Calculated properties

Crystal; Space group; Case; Method; Remark; Result; measured
trigonal LiB38N38; P-3; -; r2SCAN+rVV10; the magnetic order is undecided; net magnetization 0.01 μB per atom; -
tetragonal CoYSi; P4/nmm; -; r²SCAN; -; K0 96 GPa; -
Bi2SbO6; C2/c; -; HSE06; -; "calculated minimum direct band gap 2.82 eV; calculated energy gap including spin-orbit interaction 2.78 eV; density ρ 8.62 g/cm3; ΔE vs. competing phases 21 meV per atom"; -
orthorhombic SeO2; Pmc21; -; r²SCAN; -; K0 24 GPa; -
orthorhombic Rh2Co; Immm; -; r²SCAN; -; ΔHf 0.06 eV atom⁻¹; -
tetragonal FeCr12Si26; I4/m; -; HSE06; -; calculated Eg 0.00 eV; -
rhombohedral W6Zn5K4O25; R3; -; derived from HSE06, and from the study of self-trapping (r2SCAN, with the carrier's self-interaction removed), with any spin-orbit correction; -; calculated bandgap with any SOC correction, minus the depth of the electron polaron level 3.01 eV; -
rhombohedral Ru4PbAg3O12; R3m; -; r²SCAN; -; V/N 13.0 A^3/atom; -
tetragonal ordered BaPtCd0.5Zn0.5; P-4m2; -; r²SCAN; -; ΔHf -0.65 eV atom⁻¹; -
BiVS3; Pnma; -; r2SCAN+rVV10; -; "modulus of rigidity 32 GPa; modulus of elasticity in tension 79 GPa"; -
tetragonal AlFe; P4/mmm; -; r²SCAN; -; "maximum local magnetic moment 2.26 μB; volume magnetization μ0M 0.00 T; absolute value of the spin polarization at EF 0.00 %; energetic preference for ferromagnetism over the lowest-lying alternative ordering -176 meV per magnetic atom"; AlFe (Pm-3m): ordered moment 0 μB (for Fe)
triclinic PtCdMgO4; P1; -; r²SCAN; -; net magnetization 0.00 μB per atom; -
monoclinic Mo3CuCsO10; P21/m; -; HSE06; -; "calculated minimum direct band gap 2.14 eV; density ρ 4.68 g/cm3; ΔE vs. competing phases 30 meV per atom"; -
trigonal MoTl2O6; P321; -; r²SCAN; -; ΔHf -1.30 eV atom⁻¹; -
orthorhombic AlNiSc; Cmcm; -; r²SCAN; -; ΔHf -0.62 eV atom⁻¹; -
tetragonal Au4Ru3V9; P4mm; -; r²SCAN; -; "modulus of rigidity 73 GPa; modulus of elasticity in tension 193 GPa"; -
triclinic WNbCsO5F2; P1; -; r2SCAN+rVV10; -; V/N 16.1 A^3/atom; -
rhombohedral Nb2AuS4; R-3m; -; r2SCAN+rVV10; -; "modulus of rigidity 37 GPa; modulus of elasticity in tension 92 GPa"; -
orthorhombic SnYGe; Cmcm; -; r²SCAN; -; "density ρ 6.50 g/cm3; ΔE vs. competing phases -11 meV per atom; cohesive energy per atom 4.43 eV atom⁻¹; electronic DOS g(EF) 0.40 per eV per atom"; -
monoclinic ordered BeSiSb0.5As1.5; C2; H_i defect; the study of a defect (r2SCAN, against HSE06's band edges); -; ΔHf of the defect at EF = E_VBM + Eg/2 in its most favorable growth limit 1.85 eV; -
cubic Be4CoFe; F-43m; -; r²SCAN; -; ΔHf -0.23 eV atom⁻¹; -
IrMo2O6; P42/mnm; -; r²SCAN; -; "density ρ 8.09 g/cm3; cohesive energy per atom 5.64 eV atom⁻¹; electronic DOS g(EF) 0.224 per eV per atom"; -
orthorhombic TaZr2Mg2NaN6; Fddd; -; r²SCAN; -; ΔHf -1.41 eV atom⁻¹; -
delafossite GaCuO2 (01-12); -; -; r2SCAN+rVV10; -; "ionization potential (semilocal DFT) 5.11 eV; electron affinity Eea calculated with a semilocal XC functional 3.79 eV"; -
trigonal Ba3HgMn2S6O24; P312; -; r2SCAN+U; -; "density ρ 4.14 g/cm3; ΔE vs. competing phases 28 meV per atom"; -
Nb2BC; Cmcm; -; r²SCAN; -; "density ρ 7.52 g/cm3; cohesive energy per atom 7.40 eV atom⁻¹; electronic DOS g(EF) 0.336 per eV per atom"; -
IrSn2Te; P-3m1; -; r2SCAN+rVV10; -; "density ρ 9.30 g/cm3; cohesive energy per atom 4.45 eV atom⁻¹; electronic DOS g(EF) 0.32 per eV per atom"; -
Al3Mo8N16; R-3m; -; r²SCAN; -; "density ρ 6.96 g/cm3; ΔE vs. competing phases 64 meV per atom; cohesive energy per atom 5.59 eV atom⁻¹; electronic DOS g(EF) 0.23 per eV per atom"; -
NaSr2Y(CN2)4; P-1; -; r²SCAN; -; K0 50 GPa; -
InGaN2; Pna21; -; r²SCAN; -; calculated minimum direct band gap 0.98 eV; In0.5Ga0.5N (alloy, wurtzite, P63mc): band gap 1.75 eV (film, 295 K, optical absorption)
tetragonal Pd3W; I4/mmm; -; r²SCAN; -; "density ρ 14.14 g/cm3; ΔE vs. competing phases 96 meV per atom; cohesive energy per atom 5.06 eV atom⁻¹; electronic DOS g(EF) 0.64 per eV per atom"; -
monoclinic InSeCl; P21/c; Zn_In defect; the study of a defect (r2SCAN+rVV10, along one configuration coordinate); -; Huang-Rhys factor of the defect 39.4; -